DFT results

Q: What does PBE give for an Al atom occupying a Sn lattice site (Al_Sn) (site 1 of 3) in ordered Sn0.375Si0.125Ge0.5 [Cm] (1 in 12)?
A: The substitution energy is 0.02 eV.

Task: estimate the RPBE result for the CGeSi2(11-20) surface [P3m1] (7.0 Å film) (remark: doubtful: it includes the strain energy of another functional's geometry).
Answer: surface energy 0.21 J/m²

Q: What does MACE-MPA-0 (machine-learned potential) give for C2N4NbTa4V [P3m1]?
A: The elastic constant C44 is 59.06 GPa and the highest zone-centre vibration of the computed cell is 491.9 cm⁻¹.

Task: estimate the optB88-vdW result for Cl8GePb2Sn [P2/m] (remark: doubtful).
Answer: hole mass (harmonic mean over directions) 1.472 m_e

Q: What does PBEsol give for a neutral O interstitial in MoN [P63/mmc] (under -0.8% of biaxial strain in the (0001) plane, 32-atom cell)?
A: The density of states within about 0.4 eV of the Fermi level is 0.396 states/eV per atom.

Q: What does r2SCAN+D3(BJ) give for the (110) surface of LaSO [Cmce] (13.4 Å film)?
A: The calculated band gap is 2.08 eV.
Experimentally, bulk LaSO (Cmce) has a band gap of 2.56 eV (powder, diffuse reflectance).

Q: What does SCAN give for GeHf5N8 [Pm] (remark: doubtful: it includes the strain energy of another functional's geometry)?
A: The formation energy is -1.51 eV per atom.

Q: What does PBE give for InGa2Al2AsP4 [Cm]?
A: The energy of mixing from InGa2Al2As5 and InGa2Al2P5 in the Cm structure is 4.547 meV/atom and the hole mass (harmonic mean over directions) is 0.230 m_e.

Q: What does PBE+D3(BJ) give for a freestanding sheet of Hf3S5Se3Zr [Pm] (2 layers)?
A: The electron affinity is 5.26 eV.

Q: What does PBE give for the Al2GaInO6(10-10) surface [P-3m1] (8.2 Å film)?
A: The ionization potential is 6.02 eV.

Q: What does PBEsol give for Cd3Mg3S4Se2 [P3m1]?
A: The formation energy is -0.96 eV per atom.

Task: estimate the PBE+D3(BJ) result for a freestanding sheet of AlGa3In2S2Se4 (remark: doubtful).
Answer: electron affinity 3.92 eV

Q: What does HSE06@PBE give for the IrSbTe(100) surface [Pca21] (12.8 Å film)?
A: The ionization potential is 5.14 eV.

Q: What does PBEsol give for Bi substituting for Te (next to 1 Mo and 2 Re) in MoReS2Te2 [Imm2] (1 in 8)?
A: The density of states within about 0.4 eV of the Fermi level is 0.388 states/eV per atom.

Q: What does PBE give for MoNa2O6Zr [R3] (remark: doubtful)?
A: The hole mass (harmonic mean over directions) is 3.283 m_e.

Q: What does PBE give for the (010) surface of InGaN2 [Cm] (6.8 Å film)?
A: The surface energy is 1.29 J/m².

Q: What does PBE give for the CoMnNiPt(110) surface [Pmm2] (6.4 Å film)?
A: The density of states within about 0.2 eV of the Fermi level is 1.044 states/eV per atom, the spin polarisation near the Fermi level is -53.70 % and the largest spin moment on one atom is 3.792 μB.

Q: What does rSCAN give for the Hf2MgO5(001) surface [Cmcm] (5.2 Å film)?
A: The calculated band gap is 3.79 eV.

Task: estimate the LDA result for a neutral S antisite on the W site (S_W) (site 4 of 4) in ordered WSe1.25S0.75 [Cm] (24-atom cell, from the pure elements) (remark: doubtful: it includes the strain energy of another functional's geometry).
Answer: formation energy 4.66 eV

Q: What does PBEsol give for AsNiP [Pca21]?
A: The lattice constant a is 5.551 Å, the lattice constant b is 5.555 Å, the lattice constant c is 5.552 Å, the density is 6.386 g/cm³, the mean distance to the nearest neighbour is 2.273 Å and the mean distance from As to its 4 nearest neighbours is 2.360 Å.

Task: estimate the PBE result for GeHf3N8Si2 [Pm].
Answer: volume 14.2 Å³ per atom

Task: estimate the r²SCAN result for Al3PSb2 [Cm].
Answer: formation energy -0.37 eV per atom

Task: estimate the PBE result for the MnO4Sr2(001) surface [I4/mmm] (6.3 Å film) (remark: not the ground state).
Answer: largest spin moment on one atom 2.636 μB

Task: estimate the r²SCAN result for a Mg atom occupying a Sc lattice site (Mg_Sc) (site 3 of 3) in ordered Sc0.5Al0.5N [Cm] (1 in 6).
Answer: lattice constant a 17.49 Å, lattice constant b 3.299 Å, lattice constant c 5.065 Å, mean distance from the doped site to its 4 nearest neighbours 2.083 Å and change in volume per atom -0.623 %